First-principles data

orthorhombic GeSi₃ in Fmm2, orthorhombic, +1% isotropic strain within the (100) plane by Tersoff (force field) => volume per atom 22 A^3/atom
cubic V₄Co₇Ge₆ in Im-3m, cubic by LDA => volume per atom 12 A^3/atom
kyanite (Al₂SiO₅), under 3 GPa pressure by PBEsol+D3 => hole conductivity effective mass (directional harmonic mean) 2.401 mₑ
monoclinic AlScGa₆N₈ in C2/m, monoclinic by GFN1-xTB (tight binding) => volume per atom 11 A^3/atom
cubic Mg₃ZnO₄ in Pm-3m, cubic by LDA+U => volume per atom 9 A^3/atom
tetragonal ScFeO₃ in P4mm, tetragonal by MACE-MPA-0 (machine-learned potential) (remark: not the ground state) => volume per atom 13 A^3/atom
monoclinic Bi₄S₃Te₃ in C2/m, monoclinic, under 3 GPa pressure by revPBE+D3 => theoretical bandgap energy 0.0 eV; vs experiment: Bi2Te1.5S1.5 (alloy, R-3m) at ambient pressure: band gap 0.2 eV (ARPES at 10-80 K)
tetragonal LiTiO₂ in P4/mmm, tetragonal by LAK => theoretical bandgap energy 0.0 eV
trigonal EuMg₂Bi₂ in P-3m1, trigonal, +1.6% isotropic strain within the (0001) plane by LDA => magnetic moment per atom 1.4 μ_B/atom; vs experiment: unstrained EuMg2Bi2 (trigonal CaAl2Si2-type, P-3m1): saturation moment per atom 1.36 μB (single crystal, 2 K, SQUID magnetometry)
orthorhombic Al₃PAs₂ in Imm2, orthorhombic by GGA-PBE (remark: doubtful) => effective mass of electrons 0.32 mₑ
monoclinic Zr₆Au₂Cu in C2/m, monoclinic, sheared by +3.6% between the [010] and [100] axes by GGA-PBE => average DOS within approximately ±0.2 eV of the Fermi level 0.591 states/eV per atom, energy relative to the unstrained structure 4.382 meV atom⁻¹, τ 1.846 GPa
zinc-blende TiC in F-43m by MS2 (remark: doubtful) => hole conductivity effective mass (directional harmonic mean) 0.865 mₑ